PBEsol gives SrHfO3 in R3m (in the unit cell of SrTiO3) a mean distance to the nearest neighbour of 2.082 Å and a mean distance from the Hf site to its 6 nearest neighbours of 1.951 Å.

LDA gives ScGe2TaS6 in Fm-3m a density of states within about 0.2 eV of the Fermi level of 0.387 states/eV per atom.

PBE gives Fe2RhCo in Cmcm a density of states within about 0.2 eV of the Fermi level of 0.913 states/eV per atom, a spin polarisation near the Fermi level of -72.52 % and a largest spin moment on one atom of 2.953 μB.

r2SCAN+D3(BJ) predicts that H4SnN2F2 in C2/m (applied [001]–[010] shear of +2.25%) has a mean electron mass of 0.41 electron masses.

LAK predicts that Pd4Se in P-421c (+1% biaxial strain in the (001) plane) has a density of states within about 0.2 eV of the Fermi level of 0.463 states/eV per atom.

PET-MAD-S 1.6 (machine-learned potential) gives NbMoN2 in P-3m1 (-1.2% biaxial strain in the (10-10) plane) a volume of 10 Å³ per atom.

PBE predicts that L21 AuCuZn2 (+2% strain along [111], no Poisson relaxation) has a theoretical band gap of 0.0 eV.

PET-OMAD-S (machine-learned potential) predicts that Cd5S3Se2 in Cm ((001) in-plane biaxial strain of -3%) has an energy relative to the unstrained cell of 8.829 meV/atom and a mean in-plane stress, positive in tension of -1.851 GPa.

r2SCAN predicts that GaBN2 in P-4m2 has a hole mass (harmonic mean over directions) of 0.535 m_e.

HSE06@PBE predicts that GaAlN2 in P3m1 (-2% biaxial strain in the (0001) plane) has a theoretical smallest direct gap of 3.970 eV.

PET-OMat-S (machine-learned potential) predicts that NiLiSe2S2 in P2/m has a volume of 18 Å³ per atom.

PET-OMAD-S (machine-learned potential) predicts that InAlBi2 in R-3m has a bulk modulus of 47 GPa.

revPBE+D3(BJ) gives MgZn4O5 in R3m a volume of 12 Å³ per atom.

PBE predicts that Al3P2As in P3m1 (+0.75% uniaxial strain along [1-100]) has a lattice constant a of 3.957 Å, a lattice constant c of 19.39 Å, a density of 2.765 g/cm³, a mean distance to the nearest neighbour of 2.408 Å, a shortest distance from As to its first shell of neighbours of 2.441 Å and a longest distance from As to its first shell of neighbours of 2.483 Å.

PBE gives rock-salt InN a bulk modulus of 150 GPa. When it is measured, the bulk modulus is 170 GPa.

PBEsol predicts that Ti6CN5 in C2/m has a volume of 9 Å³ per atom.

SevenNet-l3i5 (machine-learned potential) gives HfTaC2 in P4/mmm an energy of formation of -0.8 eV per atom.

PET-OMat-S (machine-learned potential) predicts that Li2MnFeO4 in P2 (-0.75% axial strain in the [010] direction) has a volume of 9 Å³ per atom.

PET-OMAD-S (machine-learned potential) gives NbAs in I41md a lowest optical phonon at the zone centre (negative if imaginary) of 139.0 cm⁻¹.

WC gives LaCuOS in P4/nmm (+1.5% uniaxial strain along [110]) an energy relative to the unstrained cell of 1.393 meV/atom and a uniaxial stress, positive in tension of 1.858 GPa.

MACE-MPA-0 (machine-learned potential) predicts that GeSb2Te4 in R-3m (-1.5% axial strain in the [1-100] direction) has an energy relative to the unstrained cell of 0.606 meV/atom and a uniaxial stress, positive in tension of -0.420 GPa.

RPBE gives NaLiSb2F12 in R-3m a theoretical band gap of 4.0 eV.

PBEsol gives half-Heusler MnNiSb in F-43m a lowest optical phonon at the zone centre (negative if imaginary) of 182.2 cm⁻¹.

PBE predicts that CSi7 in P-4m2 (remark: doubtful) has an elastic constant C13 of 65.33 GPa, an elastic constant C33 of 179.5 GPa and an elastic constant C44 of 82.20 GPa.